formula, symmetry, theory, result, experiment
guanajuatite (Bi₂Se₃), -, r²SCAN+rVV10, hole mass (along c) 0.71 m_e; hole mass (along b) 0.82 m_e; hole mass (along a) 3.1 m_e, "Bi2Se3 (R-3m): hole mass = 0.125 m_e, hole mass = 0.24 m_e (in the basal plane, magneto-transport)"
C₄H₈F₂O₆Pb₂S₂, C2/c, r²SCAN+rVV10, hole mass (along b) 2.1 m_e; hole mass (along c) 2.2 m_e, -
C₃₁H₃₄Co₃O₆P₃, P1, r²SCAN+rVV10, hole mass (at 10° from [10−1]) 42 m_e, -
Ag₂GeS₄Sr, I222, r²SCAN, hole mass (along a) 0.35 m_e; hole mass (along b) 0.40 m_e; hole mass (along c) 0.88 m_e, -
K₃O₃Rh, P1̄, r²SCAN, hole mass (at 15° from [10−1]) 38 m_e, -
Au₂BaGeS₂Se₂, C2, r²SCAN+rVV10, hole mass (at 4° from the normal to the bc plane) 0.31 m_e; hole mass (along b) 0.51 m_e; hole mass (at 4° from c) 1.8 m_e, -
Ba3BAsS7, Pnma, r²SCAN+rVV10, hole mass (along b) 0.51 m_e; hole mass (along c) 15 m_e; hole mass (along a) 19 m_e, -
Ba4Se3S, Cmmm, r²SCAN+rVV10, hole mass (along a) 0.81 m_e; hole mass (along b) 0.86 m_e; hole mass (along c) 0.88 m_e, -
Ca₂MnNbO₆, P2₁/c, r²SCAN+U, hole mass (along b) 0.58 m_e; hole mass (along a) 0.64 m_e, -
AgOs(PO4)2, C2/m, r²SCAN, hole mass (at 6° from the normal to the ab plane) 3.6 m_e; hole mass (along b) 8.0 m_e; hole mass (at 6° from a) 25 m_e, -
Ba₃Ga₂O₈Y, C2/m, r²SCAN, hole mass (along b) 2.1 m_e; hole mass (at 6° from a) 2.8 m_e; hole mass (at 6° from the normal to the ab plane) 15 m_e, -
Cs2GdYO4, P-3m1, r²SCAN, hole mass (in the ab plane) 7.6 m_e; hole mass (along c) 6.7 m_e, -
CrF₆LiMn, P3̄1c, r²SCAN+U, hole mass (in the ab plane) 48 m_e; hole mass (along c) 28 m_e, -
Cu₂GeS₂Se₂Zn, Pmn2₁, r²SCAN, hole mass (along a) 0.30 m_e; hole mass (along c) 1.6 m_e; hole mass (along b) 1.8 m_e, -
BeBr₄Cs₂, Pnma, r²SCAN+rVV10, hole mass (along b) 2.9 m_e; hole mass (along c) 3.5 m_e; hole mass (along a) 6.5 m_e, -
RbKNp2Cl8, P-1, r²SCAN+rVV10, hole mass (along a) 29 m_e, -